Computed values

Task: estimate the DFT (PBEsol) result for CsKMg2As2 (P4mm).
Answer: average volume per atom 28.7 Å^3/atom

Q: What does DFT (PBEsol) give for Cs2NaAlH6 (Fm-3m)?
A: The ε(0) is 9.2.

Q: What does MS-PBEl give for YZr4O9 (P1) (at 10 GPa)?
A: The near-Fermi-level density of states (DOS, window half-width ≈ 0.4 eV) is 0.265 states/eV per atom.

Q: What does HISS+SOC give for Pt3Al (Pm-3m) (biaxially strained by -1.6% in the (110) plane)?
A: The average volume per atom is 14.2 Å^3/atom.

Q: What does DFT-LDA give for Cu2SnS3 (Cc) (at 9 GPa)?
A: The average volume per atom is 17.7 Å^3/atom.
Measurements on Cu2SnS3 (Cc) at ambient pressure find a volume of 20.11 Å³/atom (diffraction).

Task: estimate the r2SCAN meta-GGA result for LiYAuAl (F-43m).
Answer: a 6.658 Å, density ρ 7.196 g/cm3 and average distance from each atom to its closest neighbor 2.883 Å

Task: estimate the DFT (PBEsol) result for SnPb3S3Se (Pmmm).
Answer: lowest optical phonon frequency at Γ (imaginary shown as negative) -44.32 1/cm

Q: What does DFT (PBEsol) give for Zn5CdTe6 (P31m) (remark: without LO-TO splitting)?
A: The highest optical phonon frequency at Γ is 187 1/cm.

Q: What does SOGGA11 give for HfTiNbPd (P4mm)?
A: The near-Fermi-level density of states (DOS, window half-width ≈ 0.2 eV) is 0.880 states/eV per atom and the ⟨v_F⟩ is 3.722 10⁵ m/s.

Q: What does optB88-vdW give for Mo4V2C3 (P31m)?
A: The E_f is -0.28 eV per atom.

Q: What does r2SCAN meta-GGA give for half-Heusler LiZnAs (F-43m)?
A: The average volume per atom is 17.2 Å^3/atom.

Q: What does DFT-LDA give for CuZr2Sb3 (P-4m2)?
A: The average volume per atom is 21.0 Å^3/atom.
In the lab, it shows a volume of 22.51 Å³/atom (diffraction).

Q: What does r2SCAN meta-GGA give for Y3Zn2In (P4/mmm) (remark: without LO-TO splitting)?
A: The highest optical phonon frequency at Γ is 154 1/cm.

Q: What does MACE-MPA-0 (machine-learned potential) give for Ca4Nb2Se9 (P6_3/m)?
A: The average volume per atom is 28.6 Å^3/atom.

Task: estimate the HSE06 hybrid DFT result for MgSc3C (Pm-3m) (remark: doubtful: it includes the strain energy of another functional's geometry).
Answer: E_f -0.43 eV per atom

Task: estimate the vdW-DF-C09 result for NbReSeTe3 (P3m1) (remark: doubtful: a missing or small moment may come from starting with too little spin, or none).
Answer: largest local magnetic moment (spin contribution) 0.000 Bohr magnetons